When LaPu$_{2}$N$_{4}$ (Cmc2$_{1}$, No. 36) is calculated with r2SCAN shifted to the HSE06 gap, the refractive index n (λ → ∞) is 3.39, the electronic contribution to the dielectric constant is 11.5, the n(589 nm) is 3.38, the long-wavelength birefringence is 0.303, the Δn(589 nm) is 0.704 and the E$_{onset}$ (direct absorption, α = 1/μm) is 1.12 eV.

When C$_{13}$H$_{12}$Cl$_{2}$N$_{4}$OS (P-1, No. 2) is calculated with r2SCAN+rVV10 shifted to the HSE06 gap, the refractive index n (λ → ∞) is 1.81, the electronic contribution to the dielectric constant is 3.28, the n(589 nm) is 1.86, the long-wavelength birefringence is 0.357, the Δn(589 nm) is 0.410 and the Abbe number is 22.

When BiPS4 (P21/c) is calculated with r2SCAN+rVV10 shifted to the HSE06 gap, the refractive index n (λ → ∞) is 2.67, the electronic contribution to the dielectric constant is 7.10, the n(589 nm) is 2.90, the long-wavelength birefringence is 0.257, the Δn(589 nm) is 0.332 and the Abbe number is 8.4.

We ran r2SCAN shifted to the HSE06 gap on CaTiWO$_{6}$ (P-31c, No. 163) and found that its refractive index n (λ → ∞) is 2.11, its electronic contribution to the dielectric constant is 4.47, its n(589 nm) is 2.18, its long-wavelength birefringence is 0.162, its Δn(589 nm) is 0.183 and its Abbe number is 24.

When NaBiSeS (R3m) is calculated with r2SCAN shifted to the HSE06 gap with spin–orbit coupling, the refractive index n (λ → ∞) is 3.21, the electronic contribution to the dielectric constant is 10.3, the n(589 nm) is 3.99, the long-wavelength birefringence is 0.329, the Δn(589 nm) is 0.824 and the E$_{onset}$ (direct absorption, α = 1/μm) is 1.49 eV.

We ran r2SCAN shifted to the HSE06 gap with spin–orbit coupling on Rb$_{2}$PoI$_{6}$ (I4/m, No. 87) and found that its refractive index n (λ → ∞) is 2.53, its electronic contribution to the dielectric constant is 6.38, its n(589 nm) is 3.44, its long-wavelength birefringence is 0.103, its Δn(589 nm) is 0.027 and its E$_{onset}$ (direct absorption, α = 1/μm) is 1.74 eV.

When Cs$_{5}$RuO$_{4}$F$_{2}$ (Amm2, No. 38) is calculated with r2SCAN+rVV10 shifted to the HSE06 gap, the refractive index n (λ → ∞) is 1.74, the electronic contribution to the dielectric constant is 3.02, the n(589 nm) is 1.79, the long-wavelength birefringence is 0.009, the Δn(589 nm) is 0.023 and the E$_{onset}$ (direct absorption, α = 1/μm) is 2.74 eV.

We ran r2SCAN shifted to the HSE06 gap on Cs2BaPuO6 (Fm-3m) and found that its refractive index n (λ → ∞) is 2.01, its electronic contribution to the dielectric constant is 4.05, its n(589 nm) is 2.10, its E$_{onset}$ (direct absorption, α = 1/μm) is 2.85 eV, its theoretical absorption threshold measured from the band-gap energy is 0.44 eV and its E$_{onset}$ (direct absorption, α = 10/μm) is 3.73 eV.

We ran r2SCAN shifted to the HSE06 gap on Am$_{2}$(CN$_{2}$)Cl$_{2}$ (C2/m, No. 12) and found that its refractive index n (λ → ∞) is 2.23, its electronic contribution to the dielectric constant is 4.97, its n(589 nm) is 2.64, its long-wavelength birefringence is 0.240, its Δn(589 nm) is 0.275 and its E$_{onset}$ (direct absorption, α = 1/μm) is 2.25 eV.

When CdAs (Pbca, No. 61) is calculated with r2SCAN shifted to the HSE06 gap, the refractive index n (λ → ∞) is 4.02, the electronic contribution to the dielectric constant is 16.2, the n(589 nm) is 4.75, the long-wavelength birefringence is 0.133, the Δn(589 nm) is 1.288 and the E$_{onset}$ (direct absorption, α = 1/μm) is 0.85 eV.

We ran r2SCAN+rVV10 shifted to the HSE06 gap on Ba$_{5}$P$_{3}$H (P6$_{3}$/mcm, No. 193) and found that its refractive index n (λ → ∞) is 2.88, its electronic contribution to the dielectric constant is 8.27, its n(589 nm) is 3.54, its long-wavelength birefringence is 0.071, its Δn(589 nm) is 0.606 and its E$_{onset}$ (direct absorption, α = 1/μm) is 1.50 eV.

When RbNaLiAs (R3m, No. 160) is calculated with r2SCAN+rVV10 shifted to the HSE06 gap, the refractive index n (λ → ∞) is 2.63, the electronic contribution to the dielectric constant is 6.94, the n(589 nm) is 2.88, the long-wavelength birefringence is 0.039, the Δn(589 nm) is 0.531 and the E$_{onset}$ (direct absorption, α = 1/μm) is 0.54 eV.

We ran r2SCAN+U shifted to the HSE06 gap on RaLaFeO$_{4}$ (I4mm, No. 107) and found that its refractive index n (λ → ∞) is 2.11, its electronic contribution to the dielectric constant is 4.44, its n(589 nm) is 2.17, its long-wavelength birefringence is 0.029, its Δn(589 nm) is 0.025 and its Abbe number is 22.

When C$_{13}$H$_{10}$N$_{4}$O (P-1, No. 2) is calculated with r2SCAN+rVV10 shifted to the HSE06 gap, the refractive index n (λ → ∞) is 1.96, the electronic contribution to the dielectric constant is 3.83, the n(589 nm) is 2.11, the long-wavelength birefringence is 0.835, the Δn(589 nm) is 1.114 and the E$_{onset}$ (direct absorption, α = 1/μm) is 3.05 eV.

We ran r2SCAN+rVV10 shifted to the HSE06 gap on CrO$_{3}$ (C2/c, No. 15) and found that its refractive index n (λ → ∞) is 2.16, its electronic contribution to the dielectric constant is 4.65, its n(589 nm) is 2.27, its long-wavelength birefringence is 0.139, its Δn(589 nm) is 0.131 and its Abbe number is 14. When CrO3 (Ama2) is measured, the refractive index is 1.634 (film, at 193 nm).

We ran r2SCAN+rVV10 shifted to the HSE06 gap on C$_{5}$H$_{10}$ClN$_{3}$ (P2$_{1}$/c, No. 14) and found that its refractive index n (λ → ∞) is 1.66, its electronic contribution to the dielectric constant is 2.76, its n(589 nm) is 1.68, its long-wavelength birefringence is 0.137, its Δn(589 nm) is 0.147 and its Abbe number is 42.

We ran r2SCAN+rVV10 shifted to the HSE06 gap on C$_{16}$H$_{16}$N$_{2}$O$_{5}$S (P2$_{1}$, No. 4) and found that its refractive index n (λ → ∞) is 1.75, its electronic contribution to the dielectric constant is 3.08, its n(589 nm) is 1.80, its long-wavelength birefringence is 0.142, its Δn(589 nm) is 0.166 and its Abbe number is 23.

We ran r2SCAN shifted to the HSE06 gap on Ca$_{4}$SiN$_{4}$ (P-1, No. 2) and found that its refractive index n (λ → ∞) is 2.25, its electronic contribution to the dielectric constant is 5.05, its n(589 nm) is 2.37, its long-wavelength birefringence is 0.058, its Δn(589 nm) is 0.096 and its Abbe number is 12.

When TlUF$_{6}$ (Fm-3m, No. 225) is calculated with r2SCAN+U shifted to the HSE06 gap, the refractive index n (λ → ∞) is 1.44, the electronic contribution to the dielectric constant is 2.08, the n(589 nm) is 1.46, the Abbe number is 36, the E$_{onset}$ (direct absorption, α = 1/μm) is 5.39 eV and the theoretical absorption threshold measured from the band-gap energy is 1.04 eV.

When K$_{2}$Bi$_{2}$PaS$_{6}$ (C2/m, No. 12) is calculated with r2SCAN+rVV10 shifted to the HSE06 gap, the refractive index n (λ → ∞) is 2.39, the electronic contribution to the dielectric constant is 5.69, the n(589 nm) is 2.55, the long-wavelength birefringence is 0.260, the Δn(589 nm) is 0.368 and the E$_{onset}$ (direct absorption, α = 1/μm) is 2.24 eV.

When Rb$_{2}$KHg$_{2}$F$_{7}$ (I4/mmm, No. 139) is calculated with r2SCAN shifted to the HSE06 gap, the refractive index n (λ → ∞) is 1.56, the electronic contribution to the dielectric constant is 2.42, the n(589 nm) is 1.58, the long-wavelength birefringence is 0.001, the Δn(589 nm) is 0.001 and the Abbe number is 35.

We ran r2SCAN shifted to the HSE06 gap on Ba2SrZn3F12 (R-3m) and found that its refractive index n (λ → ∞) is 1.51, its electronic contribution to the dielectric constant is 2.28, its n(589 nm) is 1.52, its long-wavelength birefringence is 0.017, its Δn(589 nm) is 0.017 and its Abbe number is 91.

We ran r2SCAN+rVV10 shifted to the HSE06 gap on Rb$_{2}$BaNp$_{2}$S$_{7}$ (I4/mmm, No. 139) and found that its refractive index n (λ → ∞) is 2.75, its electronic contribution to the dielectric constant is 7.58, its n(589 nm) is 2.63, its long-wavelength birefringence is 0.076, its Δn(589 nm) is 0.692 and its E$_{onset}$ (direct absorption, α = 1/μm) is 1.16 eV.

When Ba$_{2}$Au$_{2}$HgH$_{6}$ (C2/m, No. 12) is calculated with r2SCAN shifted to the HSE06 gap, the refractive index n (λ → ∞) is 2.77, the electronic contribution to the dielectric constant is 7.65, the n(589 nm) is 3.53, the long-wavelength birefringence is 0.304, the Δn(589 nm) is 1.511 and the E$_{onset}$ (direct absorption, α = 1/μm) is 1.48 eV.

We ran r2SCAN+rVV10 shifted to the HSE06 gap on Cs$_{2}$NpBr$_{4}$F$_{2}$ (C2/m, No. 12) and found that its refractive index n (λ → ∞) is 1.73, its electronic contribution to the dielectric constant is 2.98, its n(589 nm) is 1.76, its long-wavelength birefringence is 0.106, its Δn(589 nm) is 0.122 and its Abbe number is 34.

When Bi$_{2}$S$_{2}$ICl (Pmm2, No. 25) is calculated with r2SCAN+rVV10 shifted to the HSE06 gap, the refractive index n (λ → ∞) is 2.99, the electronic contribution to the dielectric constant is 8.93, the n(589 nm) is 3.91, the long-wavelength birefringence is 0.632, the Δn(589 nm) is 2.076 and the E$_{onset}$ (direct absorption, α = 1/μm) is 2.11 eV.

We ran r2SCAN shifted to the HSE06 gap with spin–orbit coupling on PbI$_{2}$ (P6$_{3}$mc, No. 186) and found that its refractive index n (λ → ∞) is 2.58, its electronic contribution to the dielectric constant is 6.64, its n(589 nm) is 3.00, its long-wavelength birefringence is 0.088, its Δn(589 nm) is 0.268 and its E$_{onset}$ (direct absorption, α = 1/μm) is 2.11 eV. Experiment gives PbI2 (P-3m1) a refractive index of 2.7 and an electronic permittivity of 7.2 (single crystal, in the basal plane, 300 K, spectroscopic ellipsometry).

When RbTlCl$_{2}$F$_{2}$ (Cmcm, No. 63) is calculated with r2SCAN+rVV10 shifted to the HSE06 gap, the refractive index n (λ → ∞) is 1.68, the electronic contribution to the dielectric constant is 2.81, the n(589 nm) is 1.71, the long-wavelength birefringence is 0.220, the Δn(589 nm) is 0.251 and the Abbe number is 25.

We ran r2SCAN shifted to the HSE06 gap on CsMg$_{2}$Zn$_{2}$P$_{3}$ (P-4m2, No. 115) and found that its refractive index n (λ → ∞) is 2.71, its electronic contribution to the dielectric constant is 7.33, its n(589 nm) is 3.02, its long-wavelength birefringence is 0.071, its Δn(589 nm) is 0.114 and its E$_{onset}$ (direct absorption, α = 1/μm) is 2.37 eV.

When C$_{15}$H$_{17}$NO (P2$_{1}$, No. 4) is calculated with r2SCAN+rVV10 shifted to the HSE06 gap, the refractive index n (λ → ∞) is 1.70, the electronic contribution to the dielectric constant is 2.89, the n(589 nm) is 1.73, the long-wavelength birefringence is 0.120, the Δn(589 nm) is 0.135 and the Abbe number is 33.

We ran r2SCAN shifted to the HSE06 gap on Sr$_{2}$RhF$_{8}$ (C2/m, No. 12) and found that its refractive index n (λ → ∞) is 1.58, its electronic contribution to the dielectric constant is 2.51, its n(589 nm) is 1.62, its long-wavelength birefringence is 0.096, its Δn(589 nm) is 0.124 and its E$_{onset}$ (direct absorption, α = 1/μm) is 2.32 eV.

When CaMoF5 (C2/c) is calculated with r2SCAN+U shifted to the HSE06 gap, the refractive index n (λ → ∞) is 1.51, the electronic contribution to the dielectric constant is 2.28, the n(589 nm) is 1.52, the long-wavelength birefringence is 0.030, the Δn(589 nm) is 0.031 and the Abbe number is 58.